Task: estimate the DSH result for a neutral Al vacancy (site 3 of 3) in ordered In0.2Ga0.2Al0.6N (space group Cm) (calculated in a cell of 30 atoms) (remark: doubtful).
Answer: calculated largest energy gap near the Fermi level 1.343 eV

Task: estimate the r2SCAN+rVV10 result for substitutional P on the O site (site 2 of 2) in MgIn2GeO6 (space group R3) (sublattice concentration 1/24).
Answer: calculated largest energy gap near the Fermi level 0.967 eV and calculated energy of the lowest unoccupied state relative to the highest occupied state 0.967 eV

Task: estimate the HSE06 result for a neutral Te self-interstitial in CsLaTe2 (space group P63/mmc) (calculated in a cell of 32 atoms).
Answer: calculated largest energy gap near the Fermi level 2.000 eV and calculated energy of the lowest unoccupied state relative to the highest occupied state 2.000 eV

Q: What does PBEsol give for a neutral F vacancy (site 3 of 4) in barium tetrafluorobromate (space group I-4) (calculated in a cell of 44 atoms)?
A: The calculated largest energy gap near the Fermi level is 2.079 eV and the calculated energy of the lowest unoccupied state relative to the highest occupied state is 0.909 eV.

Q: What does HSE12s give for In2Al5P3As4 (space group R3m)?
A: The calculated largest energy gap near the Fermi level is 1.897 eV and the calculated energy of the lowest unoccupied state relative to the highest occupied state is 1.897 eV.

Task: estimate the HISS result for Se substituting for O (site 3 of 4) in Ba4Ti3O10 (space group Fmm2) (1 in 20).
Answer: calculated largest energy gap near the Fermi level 3.249 eV and calculated energy of the lowest unoccupied state relative to the highest occupied state 3.249 eV

Q: What does HSE06 give for GaAl5As5Sb (space group P3m1)?
A: The calculated largest energy gap near the Fermi level is 0.998 eV and the calculated energy of the lowest unoccupied state relative to the highest occupied state is 0.998 eV.

Q: What does HISS give for substitutional Cl on the F site (site 3 of 3) in CaVF5 (space group C2/c) (sublattice concentration 1/20)?
A: The calculated largest energy gap near the Fermi level is 4.815 eV, the calculated energy of the lowest unoccupied state relative to the highest occupied state is 4.815 eV, the net spin magnetic moment per cell is 8 Bohr magnetons and the maximum local spin moment is 1.648 Bohr magnetons.

Q: What does PBEsol give for As substituting for N in Ba4N2FBr (space group R-3m) (1 in 8)?
A: The calculated largest energy gap near the Fermi level is 0.843 eV and the calculated energy of the lowest unoccupied state relative to the highest occupied state is 0.843 eV.

Task: estimate the B3LYP result for ordered ZnS0.75Te0.25 (space group R3m).
Answer: calculated largest energy gap near the Fermi level 1.503 eV and calculated energy of the lowest unoccupied state relative to the highest occupied state 1.503 eV

Q: What does HSE06 give for a neutral S self-interstitial in SrLaAsS (space group R3m) (calculated in a cell of 28 atoms)?
A: The calculated largest energy gap near the Fermi level is 1.417 eV and the calculated energy of the lowest unoccupied state relative to the highest occupied state is 1.417 eV.

Q: What does r2SCAN give for substitutional Sn on the Sb site (site 1 of 4) in ordered AlP0.125As0.375Sb0.5 (space group R3m) (8.33% Sn doping) (remark: doubtful)?
A: The calculated largest energy gap near the Fermi level is 0.242 eV.

Task: estimate the r2SCAN+D3(BJ) result for LiLa2ReO6 (space group P21/c).
Answer: calculated largest energy gap near the Fermi level 1.838 eV and calculated energy of the lowest unoccupied state relative to the highest occupied state 0.228 eV

Q: What does HSE06 give for a neutral Tl vacancy in TlGeI3 (space group Pnma) (40-atom cell)?
A: The calculated largest energy gap near the Fermi level is 2.522 eV and the calculated energy of the lowest unoccupied state relative to the highest occupied state is 0.000 eV.

Task: estimate the revM11 result for substitutional K on the Cs site in Cs2Sb2Al2O7 (space group P-3m1) (sublattice concentration 1/6).
Answer: calculated largest energy gap near the Fermi level 9.809 eV and calculated energy of the lowest unoccupied state relative to the highest occupied state 9.809 eV

Q: What does HSE06 give for Co substituting for Ca in Ca2Al2O5 (space group Ima2) (1 in 8)?
A: The calculated largest energy gap near the Fermi level is 4.769 eV, the calculated energy of the lowest unoccupied state relative to the highest occupied state is 4.769 eV, the net spin magnetic moment per cell is 3 Bohr magnetons and the maximum local spin moment is 2.700 Bohr magnetons.

Q: What does LDA give for a neutral Al-on-Sc antisite (6-fold site) in Sc3AlO6 (space group C2/m) (40-atom cell)?
A: The calculated largest energy gap near the Fermi level is 3.180 eV and the calculated energy of the lowest unoccupied state relative to the highest occupied state is 3.180 eV.

Q: What does PBEsol give for substitutional Ga on the Si site in KYSiS4 (space group P21) (sublattice concentration 1/4)?
A: The calculated largest energy gap near the Fermi level is 2.284 eV and the calculated energy of the lowest unoccupied state relative to the highest occupied state is 0.000 eV.

Task: estimate the GW (G0W0 from PBEsol) result for neutral antisite Se on the Te sublattice (site 2 of 2) in Ge7S3Se2Te2 (space group Cm) (calculated in a cell of 42 atoms).
Answer: calculated largest energy gap near the Fermi level 0.239 eV and calculated energy of the lowest unoccupied state relative to the highest occupied state 0.239 eV

Task: estimate the HSE06 result for Fe substituting for Hg in HgO (space group P3221) (1 in 12) (remark: doubtful: the moment doesn't fit the electron count, so bands are partly filled on this k-mesh).
Answer: calculated largest energy gap near the Fermi level 1.365 eV, calculated energy of the lowest unoccupied state relative to the highest occupied state 0.000 eV, net spin magnetic moment per cell 4.5 Bohr magnetons and maximum local spin moment 3.933 Bohr magnetons
When undoped HgO (montroydite, Pnma) is measured, the band gap is 1.9 eV.

Q: What does DD-r2SCANH give for substitutional Hf on the Ti site in TiSiC2 (space group Pmc21) (sublattice concentration 1/8)?
A: The calculated largest energy gap near the Fermi level is 1.189 eV and the calculated energy of the lowest unoccupied state relative to the highest occupied state is 1.189 eV.

Q: What does LDA give for substitutional F on the N site in pyrite-type GeN2 (3.12% F doping)?
A: The calculated largest energy gap near the Fermi level is 2.155 eV and the calculated energy of the lowest unoccupied state relative to the highest occupied state is 2.155 eV.

Task: estimate the LDA result for reidite (zirconium orthosilicate).
Answer: calculated largest energy gap near the Fermi level 4.136 eV and calculated energy of the lowest unoccupied state relative to the highest occupied state 4.136 eV
As measured, ZrSiO4 (I41/amd) has a band gap of 7.1 eV (estimate from synchrotron-excited luminescence spectra).

Task: estimate the PBEsol result for a neutral Sb vacancy (5-fold site) in a sheet of BiSb2GaSe6 (calculated in a cell of 20 atoms).
Answer: calculated largest energy gap near the Fermi level 0.463 eV and calculated energy of the lowest unoccupied state relative to the highest occupied state 0.124 eV